Calculated properties

When the (111) surface of fluorite CdF2 (space group Fm-3m) (19.0 Å film) is calculated with LAK, the E_vac − E_VBM is 8.76 eV. When CdF2 (Fm-3m) is measured, the ionisation energy is 11.7 eV (photoemission threshold, Ar-sputtered and annealed surface, UPS).
We ran GGA-PBEsol on the (0001) facet of beta-Si3N4 (7.3 Å film) and found that its E_vac − E_VBM is 5.81 eV.
When the (001) facet of CaMoO4 (space group I41/a) (8.3 Å film) is calculated with LDA, the E_vac − E_VBM is 7.67 eV.
When an ultrathin sheet of CoCl2 (space group P-3m1) (3 layers) is calculated with TPSS, the E_vac − E_VBM is 6.59 eV.
We ran optB88-vdW on the (010) facet of La2YScO6 (space group Cm) (3.7 Å film) and found that its E_vac − E_VBM is 4.57 eV.
When the (010) facet of TaNbO5 (space group Cm) (3.8 Å film) is calculated with AM05, the E_vac − E_VBM is 6.44 eV.
We ran r²SCAN on the (110) facet of GaP (7.8 Å film) and found that its E_vac − E_VBM is 5.63 eV. When the (110) surface of GaP (F-43m) is measured, the ionisation energy is 6.01 eV ((110) face).
We ran r²SCAN+D3(BJ) on the (010) surface of Sb4Se3Te3 (space group C2/m) (8.3 Å film) and found that its E_vac − E_VBM is 4.94 eV.
When the (111) facet of antifluorite Li2Te (space group Fm-3m) (7.4 Å film) is calculated with HSE06@PBE, the E_vac − E_VBM is 5.07 eV.
When an ultrathin sheet of SnGeSb4Te8 (space group P2/m) (1 layer) is calculated with HSE06@PBE, the E_vac − E_VBM is 4.86 eV.
When the (110) surface of chalcopyrite ZnSiP2 (space group I-42d) (13.4 Å film) is calculated with PW91, the E_vac − E_VBM is 5.60 eV.
When the (11-20) facet of Al2NP (space group R3m) (5.2 Å film) is calculated with GGA-PBE, the E_vac − E_VBM is 5.19 eV.